Calculated properties

[rev-vdW-DF2] CdHSI (Pmn2_1): calculated min. direct gap = 1.38 eV
[DFT (PBEsol)] sodium azide (I4/mcm): heat of formation = -0.1 eV atom⁻¹; vs experiment: NaN3 (R-3m): formation enthalpy = 21.3 kJ/mol (at 298 K)
[r2SCAN meta-GGA] Zr6Sb2Se (P-62m): volumetric mass density = 7.41 g/cm³, energy relative to competing phases = 59 meV per atom, atomization energy per atom = 5.43 eV atom⁻¹, N(E_F) = 1.04 per eV per atom
[r2SCAN, of the electrons alone, at long wavelengths] CsCdScTe3 (Cmcm): linear birefringence = 0.616, real part of the refractive index = 2.648